Computed values

Formula  Space group  System  Theory  Calculated band gap [eV]  experiment
Nb4Mo  I4/m, #87  +1% biaxial strain in the (001) plane  DFT-r2SCAN  0.0  -
Ga2BN2P  Imm2, #44  -  PBEsol0  2.8  -
ZnSiGeO5  C2/c, #15  -  AM05+U  2.6  -
HfZrO4  Cmmm  at 12 GPa  revM06  7.6  -
CaCu3B  P-6m2  -  OFR2  0.0  -
WMoTe4  R3m, #160  -  GW (G0W0@HSE06)  1.4  -
Sr3Sc2O5S  P4/mmm  +2.25% biaxial strain in the (001) plane  DFT-PBEsol  3.3  -
TiPd6In  P4/mmm  -  DFT-HSE06  0.0  -
HfZr5Rh4Cu2  I4mm, #107  +1.5% biaxial strain in the (110) plane  DFT (LDA)  0.0  -
Mg2Sc2S2Se3  P-3m1, #164  -  MGGAC  1.9  -
ZnSc2GeN4  Pm, #6  -  LC-ωPBE  7.5  -
Co2HfSi2  I4/mmm  +2% biaxial strain in the (110) plane  DFT-PBEsol  0.0  -
2H-SiGe  -  +1.2% biaxial strain in the (0001) plane  M08-HX  2.8  Si0.5Ge0.5 (alloy, amorphous): optical gap 1.45 eV (film, hydrogenated a-Si,Ge:H, about 50 at.% Ge, glow discharge, Tauc plot)
Sn3S2BrCl  Cm, #8  on the lattice of Pb3S2BrCl  r²SCAN-L  1.0  -
SrCa2Te3  P-3m1, #164  -  M11  6.7  -
Cs2ZrCl6  P-3m1  +1.5% uniaxial strain along [1-100]  DFT-HSE06  5.0  Cs2ZrCl6 (Fm-3m): optical gap 4.77 eV (nanostructure, UV-visible absorption onset)
Na2GeN2  I4/mmm, #139  -  DFT-r2SCAN  0.8  -
K2TiH6  P-62m, #189  on the lattice of K2HfH6  DFT-HSE06  3.7  -
LiZrRuSb  F-43m, #216  -  SCAN+rVV10  1.5  -
Pb4GeSn3  Cmm2  +3.6% uniaxial strain along [001]  r²SCAN+SOC  0.0  -
ScIrGa  P-6m2  -  DFT-r2SCAN  0.0  -
Ga4NP3  P-4m2, #115  -  GW (G0W0@r²SCAN)  1.4  -
BeZn3Se2Te2  Pmm2, #25  at 1.5 GPa  SCAN  1.8  -
VIrCo  P63/mmc  +0.75% biaxial strain in the (0001) plane  DFT-HSE06  0.0  -